MACE-MPA-0 (machine-learned potential) predicts that FeCoNi2B2 in Fmm2, No. 42 has a GH of 115.9 GPa, a VRH Young's modulus of 300.1 GPa, a Poisson's ratio (Voigt–Reuss–Hill average) of 0.294, a polycrystalline longitudinal sound velocity of 7.057 km s⁻¹, a transverse sound velocity vt of the polycrystalline aggregate of 3.810 km s⁻¹ and an elastic-constant Debye temperature TD of 613.3 K.
In the lab, PtSn4 (Ccce) shows a volume of 23.39 Å³/atom (diffraction). DFT-r2SCAN gives PtSn4 in Ccce, No. 68 a mean atomic volume of 23.8 Å³ per atom.
MACE-MPA-0 (machine-learned potential) predicts that CoAgAl2 in P4/mmm (+1% uniaxial strain along [001]) (remark: without LO-TO splitting) has a top zone-centre optical mode of 338 cm^-1.
Measurements on ZrO2 (P42/nmc) at ambient pressure find a volume of 11.16 Å³/atom (diffraction). rigid-ion Morse (force field) gives zirconium oxide in P42/nmc, No. 137 (at 7.5 gigapascals) (remark: doubtful: this method may have relaxed the cell to another structure than the given one) a mean atomic volume of 10.8 Å³ per atom.
DFT-r2SCAN predicts that CoRh4Al5 in P4/m, No. 83 (at 20 gigapascals) has a mean atomic volume of 12.0 Å³ per atom.
r2SCAN+rVV10 gives a freestanding sheet of Ge2SeTe (uniaxially strained in-plane by -2%, normal to a shortest lattice vector) (remark: doubtful: two programs disagree under rev-vdW-DF2) a d_max from Te to its first coordination shell of 3.451 angstrom.
DFT-PBE predicts that IrPtSi2 in Pmc21, No. 26 has a formation enthalpy of -0.74 eV atom⁻¹.
TPSS gives W3Ta5 in P2/m a near-Fermi-level density of states (DOS, window half-width ≈ 0.2 eV) of 0.772 states/eV per atom.
DFT (LDA) gives TaVO5 in Pm, No. 6 (at 9 gigapascals) a computed smallest valence-to-conduction band gap at the same k-point of 1.307 eV.
As measured, Si0.5Ge0.5 (alloy, amorphous) has an optical gap of 1.45 eV (film, hydrogenated a-Si,Ge:H, about 50 at.% Ge, glow discharge, Tauc plot). DFT-PBE gives SiGe in R-3m, No. 166 a computed E_gap of 0.38 eV.
DFT-r2SCAN gives BaYCu2O5 in P4/mmm, No. 123 a mean atomic volume of 12.4 Å³ per atom.
DFT-PBE gives lithium hexafluoromanganate(IV) in P42/mnm, No. 136 a computed E_gap of 2.43 eV.
DFT-PBE predicts that Ce2Zn17 in R-3m has a largest atomic spin magnetic moment of 0.712 μB.
WC gives TiSn3S4Se4 in C2/m, No. 12 (remark: doubtful: it includes the strain energy of another functional's geometry) a formation enthalpy of -0.54 eV atom⁻¹.
DFT-PBE gives lead zirconate titanate 50/50 in R3m, No. 160 (-1% (0001) biaxial strain) a hole effective mass (harmonic mean over directions) of 0.679 m_e, an elastic strain energy of 2.371 meV/atom and an average in-plane stress (tensile positive) of -2.762 GPa.
DFT-PBE predicts that half-Heusler HfNiSi has an electron effective mass m* of 0.63 m_e.
PET-OMat-S (machine-learned potential) predicts that InAl2As2Sb in P3m1, No. 156 has a stiffness matrix element C44 of 26.56 GPa.
Experiment gives Sr3PbO (Pm-3m) a volume of 27.32 Å³/atom (diffraction). DFT-PBE predicts that inverse perovskite Sr3PbO has a mean atomic volume of 28.9 Å³ per atom.
PET-OMat-S (machine-learned potential) predicts that Ti2RuAl3 in I-4m2 (+2.4% biaxial strain in the (001) plane) has a mean atomic volume of 16.0 Å³ per atom.
PET-OMAD-S (machine-learned potential) gives GeRuSe4 in Cmmm (at 0.5 GPa) a mean atomic volume of 21.5 Å³ per atom.
r2SCAN+rVV10 predicts that PbSiPAs in R3m, No. 160 (remark: doubtful: it includes the strain energy of another functional's geometry) has a formation enthalpy of 0.06 eV atom⁻¹.
PW91 predicts that a freestanding sheet of Mg2SnSe6Te (remark: doubtful) has a valence band maximum below the vacuum level of 5.76 eV.
DFT (LDA) gives a sheet of WTeSe an avg. NN distance rNN of 2.572 angstrom, a thickness between the outermost atoms of 3.466 angstrom, a lattice parameter along the a axis of 3.351 angstrom and an average distance from the W site to its 6 nearest neighbors of 2.599 angstrom.
SevenNet-0 (machine-learned potential) predicts that Sr2TiNbO6 in P4/mmm (+1.5% uniaxial strain along [100]) has a mean atomic volume of 13.1 Å³ per atom.
DFT-PBE predicts that Sr3MgO4 in P4/mmm, No. 123 has a computed smallest valence-to-conduction band gap at the same k-point of 3.090 eV.
DFT-r2SCAN gives InTl2GaSe4 in P2/m, No. 10 a computed E_gap of 0.00 eV.
PBE+D3(BJ) predicts that As4S3Te3 in P2/m, No. 10 has an average distance from the As site to its 6 nearest neighbors of 2.748 angstrom.
PBE0 predicts that ScInGa2O6 in R3, No. 146 (+0.75% (0001) biaxial strain) has a computed smallest valence-to-conduction band gap at the same k-point of 5.232 eV.
When unstrained S (orthorhombic (rhombic), Fddd) is measured, the highest zone-centre phonon is 473 cm⁻¹ (polycrystal, 300 K, Raman-active Ag internal mode, Raman scattering). PET-OMat-S+D3(BJ) (machine-learned potential) gives sulphur in P3121, No. 152 (+2.4% (11-20) biaxial strain) (remark: without LO-TO splitting) a top zone-centre optical mode of 450 cm^-1.
When unstrained InP (F-43m) is measured, the volume is 25.27 Å³/atom (diffraction). Vashishta (force field) predicts that cubic indium(III) phosphide in F-43m, No. 216 (-1.2% (110) biaxial strain) has a mean atomic volume of 24.9 Å³ per atom.
Experiment gives unstrained TiN (Fm-3m) a volume of 9.51 Å³/atom (diffraction). PET-OMAD-S (machine-learned potential) gives rock salt titanium mononitride in Fm-3m, No. 225 (+1.6% uniaxial strain parallel to [111]) a mean atomic volume of 9.3 Å³ per atom.
DFT-r2SCAN predicts that B2 RhAl in Pm-3m (at 2.5 GPa) has a near-Fermi-level density of states (DOS, window half-width ≈ 0.2 eV) of 0.229 states/eV per atom, a ⟨vF⟩ of 6.235 10⁵ m/s, a Drude ħω_p (rms average over x, y and z) of 4.981 eV and a ⟨ρλ⟩ (orientational average) of 17.52 10⁻¹⁶ Ω m².